Calculated properties

PET-OMat-S (machine-learned potential) predicts that ZrIrCo$_4$ in No. 216 has a volume of 13.0 Å3/atom.

r2SCAN meta-GGA predicts that La$_2$Sc$_2$In$_2$O in No. 139 has a volume of 24.9 Å3/atom.

DFT (PBEsol) predicts that Sc$_4$IrAu$_2$Zn in No. 166 has a volume of 18.1 Å3/atom.

r2SCAN meta-GGA gives Ba2GaSe in Cmcm a volume of 37.1 Å3/atom.

r2SCAN meta-GGA gives Ta2WSiC4 in P3m1 (+0.75% biaxial strain in the (0001) plane) a volume of 13.0 Å3/atom.

DFT-LDA predicts that ThSi2-type YSi$_2$ in No. 141 has a volume of 18.3 Å3/atom. When YSi2 (P6/mmm) is measured, the volume is 17.53 Å³/atom (diffraction).

rev-vdW-DF2 gives SNF in No. 114 (at 2 GPa) a volume of 13.2 Å3/atom.

DFT (PBEsol) gives Hf2Co6C in Fm-3m (spins ferromagnetic) a volume of 11.2 Å3/atom.